Calculated properties

r2SCAN meta-GGA run on Ag₆ScF₁₂ (space group R3̄) finished: formation energy = -1.89 eV per atom
r2SCAN meta-GGA run on Cd₂OTe (space group I4̄2d) finished: formation energy = -0.79 eV per atom
HSE06 hybrid DFT run on Ba₅Ga₆O₁₄ (space group Cmc2₁) finished: formation energy = -2.36 eV per atom
r2SCAN meta-GGA run on GaHf₄N₃ (space group P6₃/mmc) finished: formation energy = -1.59 eV per atom
HSE06 hybrid DFT run on Ni₂FeSbO₆ (space group R3) finished: formation energy = -1.54 eV per atom
HSE06 hybrid DFT run on TlLaF₄ (space group Pnma) finished: formation energy = -3.49 eV per atom
r2SCAN meta-GGA run on Ra3Ru2O9 (space group R-3c) finished: formation energy = -1.98 eV per atom
DFT (PBEsol) run on LiTi₄N₅ (space group I4/m) finished: formation energy = -1.73 eV per atom
r2SCAN meta-GGA run on BaRuO₄ (space group I4₁/a) finished: formation energy = -1.81 eV per atom
r2SCAN+rVV10 run on Tl₂Re₃S₆ (space group C2/c) finished: formation energy = -0.62 eV per atom
r2SCAN meta-GGA run on Nb₂Mn₃Al (space group P6₃/mmc) finished: formation energy = -0.19 eV per atom
r2SCAN meta-GGA run on Ti₂V₂C₃ (space group R3̄m) finished: formation energy = -0.80 eV per atom
r2SCAN meta-GGA run on Mg2SeS (space group R3m) finished: formation energy = -1.55 eV per atom
r2SCAN meta-GGA run on α-CaAlF5 (space group C2/c) finished: formation energy = -4.03 eV per atom
r2SCAN meta-GGA run on Hf₃ZrO (space group C2/m) finished: formation energy = -1.18 eV per atom
r2SCAN+rVV10 run on RbDy₂Cl₇ (space group Pnma) finished: formation energy = -2.68 eV per atom
r2SCAN+rVV10 run on ZnAlSbTe (space group Pmm2) finished: formation energy = -0.34 eV per atom
r2SCAN+rVV10 run on SrY2Si3O10 (space group P-1) finished: formation energy = -3.49 eV per atom
r2SCAN+rVV10 run on rock-salt PaC finished: formation energy = -0.58 eV per atom
r2SCAN meta-GGA run on MnFe₂Ge₂ (space group Pmma) finished: formation energy = -0.05 eV per atom
r2SCAN meta-GGA run on NaInTe₂ (space group I4/mcm) finished: formation energy = -0.75 eV per atom
r2SCAN+rVV10 run on In₂BiAs (space group I4̄2d) finished: formation energy = -0.18 eV per atom
r2SCAN meta-GGA run on Mg₄NiBi (space group C2/c) finished: formation energy = -0.15 eV per atom
r2SCAN meta-GGA run on Zr₂TiN₂ (space group C2/m) finished: formation energy = -1.64 eV per atom
r2SCAN meta-GGA run on V₅P₃ (space group P6₃/mcm) finished: formation energy = -0.85 eV per atom
r2SCAN meta-GGA run on Sr4GaON3 (space group Pbca) finished: formation energy = -1.22 eV per atom
r2SCAN meta-GGA run on SrCu₂Ga (space group Fm3̄m) finished: formation energy = 0.09 eV per atom
r2SCAN+rVV10 run on AgMg₂InTe₄ (space group I4̄2m) finished: formation energy = -0.67 eV per atom
r2SCAN+rVV10 run on K2CdGeS4 (space group I-42m) finished: formation energy = -1.04 eV per atom
r2SCAN meta-GGA run on OsGe (space group P2₁3) finished: formation energy = 0.12 eV per atom
r2SCAN meta-GGA run on VPt₃ (space group Pm3̄m) finished: formation energy = -0.52 eV per atom [experiment: VPt3 (I4/mmm): formation enthalpy = -110 kJ/mol (direct synthesis calorimetry at 1473 K)]
r2SCAN+rVV10 run on LiSn3Se4 (space group I4/mmm) finished: formation energy = -0.63 eV per atom